First-principles data

Task: estimate the G0W0 from r²SCAN result for NaNbO₂F₂ (space group P2₁/c).
Answer: minimum direct G0W0 band gap (r2SCAN starting point) 5.94 eV and offset of the smallest direct gap above the band gap in G0W0 starting from r2SCAN 0.13 eV

Task: estimate the PBEsol result for CaPd₆Pb (space group Fm-3m).
Answer: phonon contribution to the resistivity at room temperature along the best-conducting axis 25.15 μΩ-cm, maximum-to-minimum directional resistivity ratio 1.00, Ziman resistivity ρ_e-ph at T = 77 K 4.96 μΩ-cm, relative temperature coefficient of the electron-phonon resistivity, d(ln ρ)/dT, at room temperature 0.35 % per K, Drude relaxation time at room temperature 17.4 fs and unscreened plasma energy ħω_p calculated with the PBEsol functional 3.34 eV

Q: What does PBEsol, Reuss's bound at 300 K give for Y₂Ru₃Ge₅ (space group Ibam)?
A: The Reuss-averaged bulk modulus at room temperature (PBEsol) is 144.5 GPa.

Task: estimate the r²SCAN+rVV10 result for laurionite-type Pb(OH)I.
Answer: density ρ 6.83 g/cm3, signed distance to the hull of all other phases (positive above) -46 meV/atom and E_coh per atom 3.50 eV per atom
In the lab, it shows a density of 6.827 g/cm³ (iodolaurionite, single crystal, 288 K, specific gravity).

Task: estimate the r²SCAN+rVV10 result for OsSbP (space group P2₁/c).
Answer: density ρ 10.62 g/cm3 and E_coh per atom 5.24 eV per atom

Task: estimate the r²SCAN+rVV10 result for zinc-blende LiF.
Answer: formation energy from the elements -3.1 eV per atom
Measurements on LiF (Fm-3m) find a formation enthalpy of -616.9 kJ/mol (298 K, NIST-JANAF thermochemical tables).

Q: What does r2SCAN give for Tb₂FeN₃ (space group Immm) (remark: 4f moments left out)?
A: The magnetic moment per atom is 0.0 μ_B/atom.

Task: estimate the r2SCAN result for YIrC (space group P2₁3).
Answer: signed distance to the hull of all other phases (positive above) 137 meV/atom and DOS at the Fermi level 0.34 per eV per atom

Q: What does HSE06 give for InSe (space group Pnnm)?
A: The theoretical min. direct gap is 1.86 eV.
Experiment gives InSe (rhombohedral, R3m) a smallest direct gap of 1.35 eV.

Task: estimate the r2SCAN result for Pr₂MgCu₆ (space group C2/m).
Answer: V/N 17 A^3/atom

Task: estimate the PBEsol result for Sc₂TlN (space group P6₃/mmc).
Answer: line resistivity at 8 nm linewidth and 300 K (square cross-section) 20.4 μΩ-cm

Task: estimate the r2SCAN result for anti-Ruddlesden–Popper Ca4As2O (space group I4/mmm) (remark: without LO-TO splitting).
Answer: maximum zone-center phonon frequency (no LO-TO splitting) 429 cm⁻¹

Q: What does r2SCAN give for NaTiON (space group Pmmn) (no spin)?
A: The formation energy from the elements is -2.1 eV per atom.

Task: estimate the r2SCAN result for Li₃Al₂Nb₃O₁₂ (space group R3).
Answer: formation energy from the elements -2.9 eV per atom

Task: estimate the r2SCAN result for InTaS2 (space group R3m).
Answer: formation energy from the elements -1.0 eV per atom

Q: What does r²SCAN+rVV10 give for KAuPo (space group Pmma)?
A: The theoretical band gap is 0.8 eV.